Task: estimate the r²SCAN+rVV10 result for BaAg2 [P6/mmm].
Answer: volume per atom 29.0 Å³/atom
In the lab, BaAg2 (Imma) shows a volume of 27.99 Å³/atom (293 K, diffraction).

Task: estimate the r²SCAN+rVV10 result for La2TeBr2 [R-3m].
Answer: volume per atom 34.2 Å³/atom

Q: What does Meep, on r²SCAN+U give for copper titanate [P-1] (gap: own, wavelength: 193, period: 100, width: 30, height: 150)?
A: The wire-grid polarisation extinction ratio for 193 nm light is 36.3 dB and the wire-grid transmittance T at λ = 193 nm is 26 %.

Task: estimate the a learned potential, quasi-harmonic to first order, on a structure that the potential relaxed and DFT didn't result for Ca2Tm6CP6 [Fm-3m].
Answer: average linear thermal expansion coefficient at 300 K (machine-learning potential) 8.8 ppm/K, average coefficient of linear thermal expansion between 300 and 1000 K from a machine-learned interatomic potential 9.4 ppm/K, thermodynamic Grüneisen parameter at 300 K computed with a machine-learned interatomic potential 1.27, (∂P/∂T)_V at 300 K from a machine-learned interatomic potential 2.07 MPa/K, a-axis CTE at 300 K (MLIP) 8.8 ppm/K and α_b (300 K, MLIP) 8.8 ppm/K

Task: estimate the Boltzmann equation in r²SCAN result for CuGa3P2S2 [Pm] (temperature: 300, grain: 20).
Answer: mean κ_lat at T = 300 K obtained by solving the phonon Boltzmann equation with r2SCAN force constants 12.66 W/m·K, lowest principal lattice thermal conductivity at 300 K from the phonon Boltzmann equation with r2SCAN force constants 11.77 W/m·K, κ_L anisotropy (max/min) at 300 K from the r²SCAN phonon BTE 1.18, mean relative spectral width of the phonon modes at 300 K from Boltzmann transport theory at the r²SCAN level 1.69 %, wave-like tunneling fraction of the lattice thermal conductivity at 300 K from the Boltzmann transport equation with r2SCAN 0.86 % and average lattice thermal conductivity at 300 K for a grain size of 20 nm (r2SCAN) 2.84 W/m·K

Q: What does HSE06 hybrid DFT give for MgSn(BO3)2 [R-3]?
A: The formation energy from the elements is -2.38 eV/atom.

Task: estimate the ensemble Monte Carlo (on r²SCAN's valleys corrected by HSE06) result for zinc-blende indium phosphide.
Answer: transient electron drift velocity averaged over the initial 50 nm at 100 kV/cm 4.87 10⁷ cm/s and electron drift velocity under an applied field of 100 kV/cm 0.92 10⁷ cm/s

Q: What does G0W0@r²SCAN (with r²SCAN's spin-orbit coupling added) give for Be2In2Al2SeS7 [P1]?
A: The calculated direct bandgap E_g,dir (G0W0 with SOC) is 3.85 eV and the calculated direct QP gap minus fundamental QP gap (G_0W_0, SOC included) is 0.00 eV.

Q: What does r²SCAN+rVV10 give for In2SnTe2Se2 [P-3m1]?
A: The modulus of rigidity is 11 GPa and the Young's modulus (Y) is 30 GPa.

Q: What does r²SCAN+U give for TaV3O6 [R3]?
A: The incompressibility is 187 GPa.

Task: estimate the HSE06 hybrid DFT result for Ba5PrCoHf5O18 [R3] (remark: 4f levels left out).
Answer: calculated direct gap E_g^dir 4.63 eV and calculated energy gap including spin-orbit interaction 4.57 eV

Q: What does r2SCAN meta-GGA give for SrZrSb (0 0 1) [P4/nmm]?
A: The vacuum work function is 2.13 eV.